First-principles data

| Compound | Symmetry | System | Theory | Remark | Highest optical phonon frequency at Γ [cm⁻¹] | measured |
|---|---|---|---|---|---|---|
| HfZrGe2O8 | Cm, monoclinic | under 5 GPa pressure | PBEsol | without LO-TO splitting | 803 | - |
| Be2Hg5Te7 | R3m, rhombohedral | - | PET-OMat-S (machine-learned potential) | without LO-TO splitting | 476 | - |
| SiC | P3m1, trigonal | uniaxially strained by -1.5% along [11-20] | PBEsol | without LO-TO splitting | 928 | unstrained SiC (3-layer polytype, F-43m): highest zone-centre phonon 795 cm⁻¹ (Raman) |
| Y2Sc2AlN5 | R3m | -1% uniaxial strain along [1-100] | HSE06 | without LO-TO splitting | 691 | - |
| MgZr3As | Pm-3m, cubic | - | MACE-MPA-0 (machine-learned potential) | without LO-TO splitting | 360 | - |
| Zr2MoAu | Fm-3m, cubic | biaxially strained by +3% in the (001) plane | PBEsol | without LO-TO splitting | 207 | - |
| Ni3InSn2 | P6/mmm, hexagonal | - | PBEsol | without LO-TO splitting | 254 | - |
| Sr2AgCuS4 | C2/m, monoclinic | - | PBEsol | without LO-TO splitting | 328 | - |
| AuInAt4 | I-4, tetragonal | using the AgInAt4 cell parameters | PET-MAD-S 1.6 (machine-learned potential) | without LO-TO splitting | 157 | - |
| PNO2F6 | Cmmm, orthorhombic | - | PBEsol+D3 | doubtful: it relaxed to a cell whose proportions differ from the given one's by over 8%; without LO-TO splitting | 2365 | - |
| Sc4MgAg | P4/mmm, tetragonal | - | PBEsol | without LO-TO splitting | 240 | - |
| α-RbN3 | - | - | r2SCAN | without LO-TO splitting | 2100 | highest zone-centre phonon 2008 cm⁻¹ (infrared) |
| zincite (ZnO) | - | uniaxially strained by +1% along [11-20] | PBEsol | without LO-TO splitting | 527 | unstrained ZnO (P63mc): highest zone-centre phonon 551.7 cm⁻¹ (single crystal, 10 K, inelastic neutron scattering) |
| PbSi7C2Ge6 | Imm2, orthorhombic | +1.6% strain along the [001] axis, no transverse cell relaxation | MACE-MPA-0 (machine-learned potential) | without LO-TO splitting | 465 | - |
| Hf6CNO | P312, trigonal | uniaxially strained by -4.5% along [1-100] | PET-OMAD-S (machine-learned potential) | without LO-TO splitting | 630 | - |
| Mn3N | P6322, hexagonal | - | MACE-MPA-0 (machine-learned potential) | not the ground state; without LO-TO splitting | 548 | - |